CuCo3Zr8 (C222), (010) plane strained biaxially by +1%
functional: EAM (force field)
mean atomic volume: 18.3 Å3/atom

MnLa2C2 (I4/mmm)
functional: AM05
calculated E_g: 0.00 eV

MnZrSrBaO6 (F-43m), ++− spin pattern
functional: LDA
maximum spin magnetic moment on a single atom: 2.308 μ_B
ΔE vs. the calculation with initially parallel spins: -40.18 meV per Mn atom

C4H5IN2O (P-1), (010) plane strained biaxially by -4.5%
functional: r2SCAN+D3(BJ)-ATM
mean atomic volume: 11.3 Å3/atom
experiment: unstrained C4H5IN2O (P-1): volume 12.42 Å³/atom (296 K, diffraction)

LiAgCu4Ga2S8 (Amm2)
functional: r²SCAN
average DOS within approximately ±0.4 eV of the Fermi level: 0.644 states/eV per atom

CClSb (I4mm), pressurized to 1.5 GPa
functional: PET-OMAD-S+D3(BJ) (machine-learned potential)
mean atomic volume: 28.3 Å3/atom

GaZnV (P63/mmc), pressurized to 1.5 GPa
functional: r²SCAN
remark: doubtful
mean atomic volume: 14.1 Å3/atom

NiUP2 (P4/nmm)
functional: PET-OMat-S (machine-learned potential)
lowest ω_opt(Γ) (< 0 if imaginary): 79.92 cm-1

NbTiBa2O6 (P4/mmm), sheared by +3.38% between the [100] and [001] axes
functional: r²SCAN
calculated E_g: 0.00 eV

CuRhTi (Cmcm)
functional: RPA@r2SCAN
remark: doubtful: it includes the strain energy of another functional's geometry
formation energy per atom: -0.48 eV atom⁻¹

Al3Ru7 (C2/m)
functional: HSE06
formation energy per atom: -0.32 eV atom⁻¹

Al4CdAs2P2S (Pm), (001) plane strained biaxially by -1.5%
functional: HSEsol
calculated E_g: 1.94 eV